Simulation summary

| compound | symmetry | system | functional | remark | volume [Å³/atom] | measured |
|---|---|---|---|---|---|---|
| SnC | P3m1 | - | PBE | - | 16.4 | - |
| V3RuCo2Si3 | Imm2 | -1.2% biaxial strain in the (001) plane | CHGNet 0.3.0 (machine-learned potential) | - | 14.6 | - |
| Ga2AsSb | P-4m2 | at 1 GPa | PET-OMat-S (machine-learned potential) | - | 26.3 | - |
| VWN2 | Pmm2 | under uniaxial strain of -2.4% in the [001] direction | PBE | - | 9.4 | - |
| Sr2ZrPbO6 | Fm-3m | - | PBEsol | - | 14.6 | - |
| TiYAl2O6 | R32 | - | PBEsol | - | 9.7 | - |
| TaNbC2 | Imma | - | PBE | - | 11.2 | - |
| Ge5Si7 | P3m1 | -1.5% isotropic strain within the (10-10) plane | PBE | - | 21.2 | - |
| NaOH | P4/nmm | - | LDA | doubtful: it relaxed to a cell whose proportions differ from the given one's by over 8% | 9.0 | NaOH (P21/m): volume = 10.98 Å³/atom (diffraction) |
| K2ClBr | R-3m | - | PBEsol+D3(BJ) | - | 30.7 | - |
| AlB5As6 | Amm2 | - | rev-vdW-DF2 | - | 19.7 | - |
| BaTiGe | P4/nmm | - | PBE | - | 32.3 | - |